Calculated properties

[MACE-MPA-0 (machine-learned potential)] ordered SrZr0.5Ti0.5O3 (Amm2, orthorhombic): wavenumber of the lowest-lying optical phonon at the Brillouin zone centre (negative if imaginary) = 62.32 1/cm
[PBEsol] ordered Ga0.5Al0.5N (P3m1, trigonal), +0.8% biaxial strain in the (0001) plane: wavenumber of the lowest-lying optical phonon at the Brillouin zone centre (negative if imaginary) = 118.5 1/cm, mean clamped-ion dielectric constant = 5.170, long-wavelength index of refraction (isotropic average) = 2.274, Δn (ne − no) = 0.031; vs experimental value: Ga0.5Al0.5N (alloy, P63mc): electronic permittivity = 4.4 (film, in the basal plane, infrared ellipsometry)
[rVV10] 1T-Sc2CCl2 (P-3m1): wavenumber of the lowest-lying optical phonon at the Brillouin zone centre (negative if imaginary) = 122.8 1/cm
[LDA] cubic RbCdF3 (Pm-3m): wavenumber of the lowest-lying optical phonon at the Brillouin zone centre (negative if imaginary) = 54.77 1/cm, mean clamped-ion dielectric constant = 2.534
[PET-OMAD-S (machine-learned potential)] SnZrGe2 (P3m1): wavenumber of the lowest-lying optical phonon at the Brillouin zone centre (negative if imaginary) = 111.9 1/cm
[PET-OMat-S (machine-learned potential)] CdCu2O3 (I-4m2, tetragonal): wavenumber of the lowest-lying optical phonon at the Brillouin zone centre (negative if imaginary) = 89.17 1/cm
[PBE] orthorhombic tridymite (silica) (C222_1, orthorhombic), +2% biaxial strain in the (001) plane: wavenumber of the lowest-lying optical phonon at the Brillouin zone centre (negative if imaginary) = 41.08 1/cm
[GFN1-xTB (tight binding)] NbW3S7Se (P3m1): wavenumber of the lowest-lying optical phonon at the Brillouin zone centre (negative if imaginary) = 12.14 1/cm
[r2SCAN] AlB2-type ScZn2, at 3 GPa: wavenumber of the lowest-lying optical phonon at the Brillouin zone centre (negative if imaginary) = 122.1 1/cm
[PBE] Al2Cu (P-3m1), +1.5% biaxial strain in the (11-20) plane: wavenumber of the lowest-lying optical phonon at the Brillouin zone centre (negative if imaginary) = 146.5 1/cm
[MACE-MPA-0 (machine-learned potential)] VNb2CN2 (P-6m2, hexagonal): wavenumber of the lowest-lying optical phonon at the Brillouin zone centre (negative if imaginary) = 101.8 1/cm
[PET-OMat-S+D3(BJ) (machine-learned potential)] indium monosulfide (R3m, rhombohedral), on the lattice of InSe: wavenumber of the lowest-lying optical phonon at the Brillouin zone centre (negative if imaginary) = 44.24 1/cm
[LDA] ordered In0.75Ga0.25Se (I-42m, tetragonal), -0.5% biaxial strain in the (001) plane: wavenumber of the lowest-lying optical phonon at the Brillouin zone centre (negative if imaginary) = -34.30 1/cm
[MACE-MPA-0 (machine-learned potential)] RuNbN2 (I4_1/amd, tetragonal): wavenumber of the lowest-lying optical phonon at the Brillouin zone centre (negative if imaginary) = -121.0 1/cm
[PET-OMat-S (machine-learned potential)] RuCo2NiSi8 (R3m, rhombohedral): wavenumber of the lowest-lying optical phonon at the Brillouin zone centre (negative if imaginary) = 74.20 1/cm
[PET-OMat-S (machine-learned potential)] Ti4C3N (Pm-3m, cubic): wavenumber of the lowest-lying optical phonon at the Brillouin zone centre (negative if imaginary) = 287.4 1/cm